Simulation summary

When Ge3Si3N8 (R-3m) (+2.4% uniaxial strain along [1-100]) is calculated with PET-OMat-S (machine-learned potential), the average volume per atom is 9 Å³ per atom.
In the lab, TaC (Fm-3m) shows a volume of 11.04 Å³/atom (diffraction). When hexagonal tantalum(IV) carbide (TaC) (P6_3/mmc, #194) (initially wurtzite) is calculated with PET-OMat-S (machine-learned potential), the average volume per atom is 13 Å³ per atom.
When trigonal HfSiC2 (P3m1, #156) is calculated with DFT-PBE, the average volume per atom is 13 Å³ per atom.
When monoclinic GaCd2CuTe4 (Cm, #8) is calculated with MACE-MPA-0 (machine-learned potential), the average volume per atom is 33 Å³ per atom.
We ran DFT-PBEsol on Hg2MgZnS4 (P3m1) (P3m1 order with 20% unlike pairs) and found that its average volume per atom is 23 Å³ per atom.
When cubic ordered GaSb0.25As0.75 (P-43m, #215) is calculated with DFT-PBEsol, the average volume per atom is 24 Å³ per atom.
When hexagonal Mo2W5N7 (P-6m2, #187) is calculated with LAK, the average volume per atom is 10 Å³ per atom.
When GeSi2O6 (C2) (+2% uniaxial strain along [001]) is calculated with rigid-ion Morse (force field), the average volume per atom is 14 Å³ per atom.